[r2SCAN+rVV10] HgPt(CN)₂ (Aem2): calculated band gap = 1.31 eV
[DFT (r2SCAN)] intermetallic Mn₂NiIr (Pmmm): mass per unit volume = 11.67 g/cm^3, E_hull (compound itself excluded from the hull) = 24 meV atom⁻¹, energy of cohesion = 4.92 eV/atom, electronic DOS g(EF) = 0.80 per eV per atom
[DFT-PBE] YCu₂BS₄ (I4̄2m): average volume per atom = 16.6 Å^3/atom
[hybrid DFT (HSE06)] CsSiF₅ (Imm2): calculated band gap = 8.48 eV
[DFT-PBE] intermetallic Cr₃Ga (Pm3̄n): average volume per atom = 12.1 Å^3/atom; vs observed: volume 12.58 Å³/atom (diffraction)
[DFT (r2SCAN)] LuHfNbO6 (Pc): mass per unit volume = 8.56 g/cm^3, E_hull (compound itself excluded from the hull) = 38 meV atom⁻¹, energy of cohesion = 7.31 eV/atom
[DFT (r2SCAN)] BaVS3 (Cmc21) (remark: the magnetic order is undecided): magnetization M = 0.00 μB per atom
[rev-vdW-DF2] Li2HfS3 (Immm): mass per unit volume = 4.62 g/cm^3
[r2SCAN+U] CoRhCl6 (C2): largest local moment = 2.60 μB, saturation magnetic polarisation Js = 0.13 T, abs(P(EF)) = 98 %, energetic preference for ferromagnetism over the lowest-lying alternative ordering = -16 meV per magnetic atom
[r2SCAN+D4] TeSe₂ (P2/m): mass per unit volume = 5.22 g/cm^3
[DFT (r2SCAN)] MgMnF6 (R-3): mass per unit volume = 3.43 g/cm^3, E_hull (compound itself excluded from the hull) = -88 meV atom⁻¹, energy of cohesion = 4.40 eV/atom; vs observed: density 3.39 g/cm³ (LiSbF6 type, X-ray density)
[DFT (r2SCAN)] MgHfF6 (Fm-3m): magnetization M = 0.00 μB per atom
[HSE06+D3] palladium platinum bromide (PdPtBr₄) (C2/c): ΔHf = -0.35 eV/atom
[a learned potential, on a structure that the potential relaxed and DFT didn't] gallium chromium oxide (Ga₄Cr₂O₉) (C2/m): MLIP-relaxed volume (no DFT relaxation) = 13.00 Å^3/atom, energy of formation ΔEf from a machine-learned interatomic potential at the geometry optimized with that potential rather than DFT = -2.212 eV/atom, ML-potential decomposition energy (negative if stable, structure relaxed by the potential and not by DFT) = 79 meV atom⁻¹
[DFT (r2SCAN)] thallium molybdenum oxide (TlMoO₄) (I4₁/a), no spin: mass per unit volume = 7.20 g/cm^3, energy of cohesion = 4.84 eV/atom, electronic DOS g(EF) = 0.179 per eV per atom
[DFT (r2SCAN)] Suzuki-type Na₆CdCl₈: ΔHf = -1.96 eV/atom
[DFT-PBE] hafnium titanium nickel silicide (HfTiNi₂Si₂) (P2₁/m): ΔHf = -0.86 eV/atom
[DFT (r2SCAN)] C14 YOs₂(101̄0): workfunction = 3.12 eV
[DFT (r2SCAN)] bismuth cobalt iron oxide (Bi₂CoFeO₆) (P4mm): magnetization M = 0.10 μB per atom
[r2SCAN+rVV10] Mg₂Al₂SbSe₅ (R3̄m): average volume per atom = 24.6 Å^3/atom
[r2SCAN+rVV10] Na3MoCl6 (P63/mcm): average volume per atom = 26.6 Å^3/atom; vs observed: Na3MoCl6 (P-31c): volume 25.05 Å³/atom (293 K, diffraction)
[DFT (r2SCAN)] calcium palladium fluoride (CaPdF₆) (R3̄): average volume per atom = 14.2 Å^3/atom; vs observed: volume 14.18 Å³/atom (diffraction)
[r2SCAN+rVV10] half-Heusler LiMgBi (F4̄3m): mass per unit volume = 5.18 g/cm^3, E_hull (compound itself excluded from the hull) = -78 meV atom⁻¹, energy of cohesion = 2.52 eV/atom
[r2SCAN+U] potassium tetrafluoromanganate(III) (Cmc2₁): magnetization M = 0.00 μB per atom
[DFT (r2SCAN)] BaIrGe₂P (I4mm): ΔHf = -0.66 eV/atom
[HSE06+D3] GdBrCl (R3m): calculated minimum direct energy gap = 1.67 eV, mass per unit volume = 5.65 g/cm^3
[r2SCANh] chalcopyrite magnesium silicon nitride: calculated band gap = 4.77 eV; vs observed: MgSiN2 (Pna21): band gap 5.6 eV (X-ray emission and absorption)
[r2SCAN+rVV10] lead tantalum sulfide (PbTa₂S₂) (P6̄m2) (remark: the magnetic order is undecided): largest local moment = 0.21 μB, saturation magnetic polarisation Js = 0.10 T, abs(P(EF)) = 13 %, energetic preference for ferromagnetism over the lowest-lying alternative ordering = 0.9 meV per magnetic atom
[DFT-PBE] intermetallic SmZn₃ (Cmcm): modulus of rigidity = 17.4 GPa, Young's modulus (Y) = 48 GPa
[r2SCAN linear response, mean field] Sr₃Fe₂O₅Br₂ (I4/mmm): T_N^MFA (linear response) = 1156 K
[DFT-PBE] Ta4Pt5Si4 (I4/m): average volume per atom = 15.5 Å^3/atom
[hybrid DFT (HSE06)] rubidium sodium platinum carbide (RbNaPtC₂) (P3̄m1): calculated band gap = 1.05 eV